Calculated properties

Formula & Symmetry & Case & Functional & Remark & Result & experiment \\
\hline
stannite-type Cu$_2$CdGeTe$_4$ & - & - & r2SCAN & - & V/N 29 Å3/atom & - \\
vacancy-ordered double perovskite cesium hexabromoplatinate(IV) & - & - & mBEEF & - & theoretical bandgap energy 2.0 eV & optical gap = 1.88 eV (powder) \\
Rb$_2$SrSnS$_4$ & I$\bar{4}$2m, No. 121 & - & PBEsol & - & conduction-band effective mass 0.35 m_e & - \\
calcium tin oxide & Cmcm, No. 63 & - & LDA & - & V/N 12 Å3/atom & CaSnO3 (Pm-3m): volume = 10.97 Å³/atom (diffraction) \\
ordered Ba$_{0.25}$Sr$_{0.5}$Ca$_{0.25}$Se$_{0.75}$S$_{0.25}$ & Pm, No. 6 & - & optB88-vdW & - & m$_h$* (harmonic average over directions) 0.448 m_e; alloy formation enthalpy from the P2/m parent compounds BaSr$_2$CaSe$_4$ and BaSr$_2$CaS$_4$ 10.86 meV/atom & - \\
ordered Sr$_{1.5}$Ca$_{0.5}$Ag$_3$In & Pm, No. 6 & - & r2SCAN & - & average distance from Sr to its 16 nearest neighbors 3.608 Å; average distance from Ca to its 16 nearest neighbors 3.567 Å & - \\
Ti$_3$Pt$_2$PdIn$_2$Al & Amm2, No. 38 & - & r2SCAN & - & E$_{form}$ -0.7 eV/atom & - \\
Sc$_2$PdZn & Immm, No. 71 & - & r2SCAN & - & density of states N(E) averaged over approximately E$_F$ ± 0.4 eV 0.630 states/eV per atom & - \\
ordered InSe$_{0.5}$S$_{0.5}$ & Pmn2$_1$, No. 31 & - & PBEsol & doubtful: it relaxed to a cell whose proportions differ from the given one's by over 8% & m$_h$* (harmonic average over directions) 0.287 m_e; isotropic shear modulus μ (Hill approximation) 19.90 GPa; Young's modulus (Voigt–Reuss–Hill average) 49.64 GPa; Poisson's ratio (Voigt–Reuss–Hill average) 0.247; aggregate compressional wave velocity V$_P$ 3.198 km s⁻¹ & - \\
CdSnTeO$_6$ & P312, No. 149 & - & PBEsol & - & static ε$_r$ 11 & - \\
BaMgAlSn2 & I-4m2 & +0.75% shear strain between [001] and [100] & HISS & - & density of states N(E) averaged over approximately E$_F$ ± 0.2 eV 0.387 states/eV per atom; E$_{strained}$ − E$_{unstrained}$ 0.109 meV/atom; shear stress 0.155 GPa & - \\
Hf$_2$Mn$_3$Ga & R$\bar{3}$m, No. 166 & - & r2SCAN & - & density of states N(E) averaged over approximately E$_F$ ± 0.2 eV 0.782 states/eV per atom & - \\
FeNi4 & Immm & -1.5% biaxial strain in the (100) plane & HSE06 & - & net magnetization 1.3 μ_B/atom & unstrained FeNi4 (fcc, Fm-3m): saturation moment per atom = 1 μB (0 K) \\
Rb$_2$MnCl$_4$Br$_2$ & I4/mmm, No. 139 & - & r2SCAN & - & theoretical bandgap energy 0.8 eV & - \\
Sr8CoIrAu2 & I4/mmm & - & LDA & doubtful & maximum local spin moment 0.000 μB & - \\
Sc3MoRu4 & P4/mmm & - & PBEsol & - & density of states N(E) averaged over approximately E$_F$ ± 0.2 eV 0.517 states/eV per atom; isotropic shear modulus μ (Hill approximation) 80.48 GPa; Young's modulus (Voigt–Reuss–Hill average) 210.2 GPa; single-crystal elastic constant C11 306.2 GPa; single-crystal elastic constant C12 128.8 GPa; single-crystal elastic constant C13 114.2 GPa & - \\
Mg$_2$ScNbO$_6$ & R3, No. 146 & - & optB86b-vdW & - & conduction-band effective mass 2.15 m_e & - \\
ordered Sc$_{0.25}$In$_{0.25}$Al$_{0.5}$N & C2/m, No. 12 & - & PBEsol & - & E$_{form}$ -1.0 eV/atom & - \\
InBiO$_2$ & P6$_3$/mmc, No. 194 & (11$\bar{2}$0) in-plane biaxial strain of -3.6% & HSE06 & doubtful & E$_{strained}$ − E$_{unstrained}$ 35.29 meV/atom & - \\
CuCdI$_3$ & C2/m, No. 12 & - & r2SCAN+D3(BJ) & doubtful & m$_h$* (harmonic average over directions) 1.290 m_e & - \\
ZrSn$_2$Se$_4$Te$_2$ & P3m1, No. 156 & (0001) in-plane biaxial strain of +0.75% & HSE06+D3(BJ) & - & V/N 26 Å3/atom & - \\
SrMgAl$_2$Ge$_2$ & P$\bar{3}$m1, No. 164 & - & PET-OMAD-S (machine-learned potential) & - & E$_{form}$ -0.3 eV/atom & - \\
TaNi$_2$Si$_2$ & I4/mmm, No. 139 & - & TPSS & doubtful: it includes the strain energy of another functional's geometry & E$_{form}$ -0.5 eV/atom & - \\
ordered GeS$_{0.2}$Se$_{0.6}$Te$_{0.2}$ & R3m, No. 160 & P = 3 GPa & HSEsol+SOC & - & V/N 21 Å3/atom & - \\